DFT results

MACE-MPA-0 (machine-learned potential) gives BeSnCTe [I2_12_12_1, no. 24] a K0 of 62 GPa.
GGA-PBE predicts that Sc2Ru3Pd3C2 [P-4m2, no. 115] (remark: without LO-TO splitting) has a highest-frequency Γ mode without LO–TO splitting of 604 cm⁻¹.
SevenNet-l3i5 (machine-learned potential) gives clinocervantite (antimony(III,V) oxide) an average volume per atom of 13.7 Å3/atom. In experiments on it, the volume is 12.66 Å³/atom (diffraction).
GGA-PBEsol gives MgZnSi2O6 [R3, no. 146] (-2.4% axial strain in the [11-20] direction) an electron effective mass m* of 0.39 mₑ.